Ni₂Ta₄N (Fd3̄m) / the bands' velocities (r2SCAN, with PBEsol's spin-orbit correction) / Drude plasma frequency calculated with r2SCAN: 2.03 eV
SrMgNiP₂O₈ (P1̄) / r2SCAN+U / magnetic moment: 0.0 Bohr magnetons per atom
La2ZnIrO6 (P21/c) / r²SCAN / bulk modulus: 169 GPa
chromatite (CrCaO₄) / HSE / cell volume per atom: 14 A^3/atom [measured: volume = 13.89 Å³/atom (diffraction)]
CrGeO₄ (C2/m) / r2SCAN+U / formation energy from the elements: -2.0 eV/atom
AuAsS (Pca2₁) / HSE06+D3 / formation energy from the elements: 0.0 eV/atom
ScCrOS2 (Pnma) / r²SCAN / formation energy from the elements: -2.1 eV/atom
SrNi5P2 (Immm) / r²SCAN (remark: the magnetic order is undecided) / maximum local moment m_max: 0.13 μ_B / saturation magnetization: 0.05 T / magnitude of the spin polarisation P at the Fermi energy: 13 % / FM stabilisation energy against the most favourable competing order: 0.0 meV per magnetic atom
Ga₂Cd₃Ge₃O₁₂ garnet / r2SCAN with independent particles and HSE06's gap / Vd: 38.0
Co₃Ti₄ (R3̄) / r²SCAN / cell volume per atom: 14 A^3/atom
Al₂Te₂Se (Imm2) / strained cells' stresses (r2SCAN+rVV10) / P-wave modulus M as provided to AMSET: 55 GPa
Bi₂LaO₄Cl (P4/mmm) / HSE / calculated bandgap: 2.2 eV [measured: Bi2LaO4Cl (P21/c): band gap = 2.79 eV (powder, optical absorption edge)]
B₂S₂O₉ (C2), (001) surface / r2SCAN+rVV10 / ionization potential: 9.9 eV
CuGa3As2Te2 (P-4m2) / HSE / calculated bandgap: 0.9 eV
AgSbSiO5 (C2/c) / r2SCAN0 / static εr: 9
RbNa3Ag8 (R3m) / r²SCAN / ρ: 6.44 g/cm^3 / formation energy with respect to competing phases: 41 meV atom⁻¹ / atomisation energy per atom: 2.26 eV/atom / density of states at the Fermi level: 0.28 per eV per atom
Ag2HgSnTeSe3 (P1) / optB86b-vdW / formation energy from the elements: -0.1 eV/atom
orthorhombic NiGe (Pnma) / r2SCAN+rVV10 / cell volume per atom: 13 A^3/atom [measured: volume = 13.40 Å³/atom (diffraction)]
chalcopyrite GaLiTe₂ / r²SCAN / r2SCAN electron-phonon coupling constant λ at a doping of 0.1 holes per atom: 0.77 / ω_log (r2SCAN, 0.1 holes/atom): 5.9 meV / Tc (anisotropic, r2SCAN, 0.1 holes/atom): 2.7 K / r2SCAN Tc for p-type doping of 0.1 holes per atom: 2.5 K
Pt₈Zr (I4/mmm) / r²SCAN / rigidity modulus: 85 GPa / modulus of elasticity in tension: 229 GPa
CaYCuAs2 (P63mc), (10-13) surface / r²SCAN / γ_surf: 1.1 J/m2
A15 BiNb₃ / HSE06 with spin-orbit coupling / k-space distance between the Weyl points nearest EF (HSE06): 0.00 Å⁻¹ / log₁₀(ne/cm⁻³) at room temperature from HSE06: 20.7
Mn6Fe7 (R-3m), (02-21) surface / r²SCAN / γ_surf: 2.2 J/m2
Al₅Ir₂Ac (Immm) / r2SCAN+rVV10 / rigidity modulus: 54 GPa / modulus of elasticity in tension: 136 GPa
Ti₃CBi (Cmcm) / the bands' velocities (r2SCAN, with PBEsol's spin-orbit correction) / plasma frequency (r2SCAN, with any SOC correction): 2.89 eV
TiHf₃N₄ (R3̄m) / GGA-PBEsol / bulk modulus: 282 GPa
In₈Mg (I4/mmm) / rev-vdW-DF2 / ρ: 6.69 g/cm^3 / formation energy with respect to competing phases: 5 meV atom⁻¹ / density of states at the Fermi level: 0.39 per eV per atom
ScBiTeO₆ (P3̄1c) / strained cells' stresses (r2SCAN+rVV10) / P-wave modulus M as provided to AMSET: 229 GPa
Ca3Ga2P4 (C2/c) / Boltzmann equation in r2SCAN+rVV10 / wave-like tunneling fraction of the lattice thermal conductivity at room temperature from the Boltzmann transport equation with r2SCAN: 11.16 % / r2SCAN Boltzmann-transport lattice thermal conductivity anisotropy (highest/lowest direction) at room temperature: 1.35 / worst-direction phonon thermal conductivity kph at room temperature (Boltzmann transport, r2SCAN): 2.10 W/m·K / average phonon linewidth-to-frequency ratio at room temperature from the Boltzmann transport equation with r2SCAN: 2.38 % / average lattice thermal conductivity at room temperature from the Boltzmann transport equation with r2SCAN: 2.53 W/m·K
ZnLiPS₄ (I4̄) / TASK / calculated smallest vertical gap minus fundamental gap at the TASK level: 0.40 eV
SnCu₂SeS₂ (Cc) / r2SCANh / formation energy from the elements: -0.4 eV/atom
Cu₂O (Pn3̄m) / HSE / calculated smallest valence-to-conduction band separation at the same k-point: 2.06 eV [measured: band gap = 2.17 eV (cuprite, single crystal, 1.2 K, optical absorption)]